First-principles data

compound & space group & method & volume [Å³/atom] & experiment \\
\hline
NaInSi2O6 pyroxene & - & HSE06 & 11.7 & volume = 11.59 Å³/atom (diffraction) \\
Cs3Ir2Br9 & No. 194 & r2SCAN & 34.3 & - \\
Y2BiPo & R-3m & r²SCAN+rVV10 & 31.3 & - \\
Zr3Ni16Ru4P6 & No. 8 & PBEsol & 12.2 & - \\
L12 NbZn3 & Pm-3m & r2SCAN & 14.8 & volume = 15.22 Å³/atom (diffraction) \\
KTl2Bi & Fm-3m & r2SCAN & 33.1 & - \\
Li2PdBr6 & No. 162 & rev-vdW-DF2 & 25.4 & - \\
CaPtZn2Ge & No. 107 & r2SCAN & 18.7 & - \\
Yb3Rh3Ga8 & Immm & r2SCAN & 17.8 & - \\
Ni8Ga9 & P-3m1 & r2SCAN & 12.4 & - \\
Mg2AuSn2 & No. 115 & PBEsol & 24.2 & - \\
La3InO6 & No. 36 & r2SCAN & 16.5 & - \\
Tl2SiF6 & No. 216 & r2SCAN & 18.9 & - \\
PbHf2O5 & No. 38 & r2SCAN & 14.1 & - \\
YTe5 & No. 129 & r²SCAN+rVV10 & 31.2 & - \\
YbNiH3 & No. 221 & r2SCAN & 8.5 & - \\
Rb(AsF3)(BF4) & No. 1 & r2SCAN & 15.8 & - \\
Pb2HgBr6 & No. 12 & optB86b-vdW & 33.5 & - \\
AlAsO4 & No. 82 & HSE06 & 16.8 & AlAsO4 (P3121): volume = 13.68 Å³/atom (diffraction) \\
LiPtZnAl & No. 216 & r2SCAN & 13.8 & - \\
PbAs & No. 225 & PBEsol & 25.6 & - \\
PbHgS2 & No. 5 & HSE06+D3 & 23.8 & - \\
BaAcAgO3 & No. 44 & r2SCAN & 20.2 & - \\
α-LiSiON & - & r²SCAN+D4 & 9.7 & - \\
Li2CaZrSe4 & No. 5 & r2SCAN & 22.5 & - \\
full-Heusler Li2CaSn & - & r2SCAN & 20.7 & - \\
ZrNb2 & No. 227 & r2SCAN & 20.1 & - \\
Zr2CS MAX phase & - & r²SCAN+rVV10 & 15.4 & volume = 15.12 Å³/atom (diffraction) \\
Rb3ZrF7 & No. 127 & r2SCAN & 18.9 & - \\
K3Y(BO3)2 & No. 164 & r2SCAN & 15.0 & - \\
Tl3(BH4)Cl2 & No. 38 & vdW-DF-cx & 19.2 & - \\
MgBr2 & No. 122 & r²SCAN+rVV10 & 31.4 & - \\